DFT results

| crystal | symmetry | system | method | mean atomic volume [Å³/atom] | experiment |
|---|---|---|---|---|---|
| Ba2OS | R-3m | -1% biaxial strain in the (0001) plane | PBE+D3(BJ) | 26.6 | - |
| MgAlSi | P4/nmm, No. 129 | - | DFT (PBEsol) | 17.8 | - |
| Ti2NbN3 | Immm, No. 71 | +1.5% (001) biaxial strain | SevenNet-l3i5 (machine-learned potential) | 10.2 | - |
| SbAlNP | P3m1 | - | DFT-LDA | 18.3 | - |
| InGa2As3 | I-4m2, No. 119 | -1.6% (001) biaxial strain | RPBE | 26.4 | - |
| Mg4As2Se | P-6m2, No. 187 | - | optB88-vdW | 28.4 | - |
| Sr3Nb2S7 | C2/m, No. 12 | - | DFT (PBEsol) | 23.0 | - |
| SrPtZnGa | R3m, No. 160 | - | DFT (PBE) | 23.2 | - |
| SrRuO3 | I4/mcm, No. 140 | -0.8% (001) biaxial strain | MACE-MPA-0 (machine-learned potential) | 12.5 | unstrained SrRuO3 (Pnma): volume = 12.08 Å³/atom (diffraction) |
| CaMgF4 | Cmmm | +2.4% uniaxial strain along [100] | DFT-LDA | 13.1 | - |
| Ag3P | P63/mmc, No. 194 | - | DFT (PBEsol) | 17.0 | - |
| SiC | P3m1, No. 156 | - | DFT (PBE) | 10.7 | SiC (R3m): volume = 10.35 Å³/atom (diffraction) |
| hexagonal Ge2Sb2Te5 | - | uniaxially strained by -2% along [11-20] | rev-vdW-DF2 | 29.9 | - |
| Na2TiWO6 | P4/mmm | - | r2SCAN meta-GGA | 11.6 | - |
| GeScSb3Te7 | P3m1, No. 156 | - | rev-vdW-DF2 | 31.1 | - |
| TiNbCu4 | F-43m | - | DFT-LDA | 12.7 | - |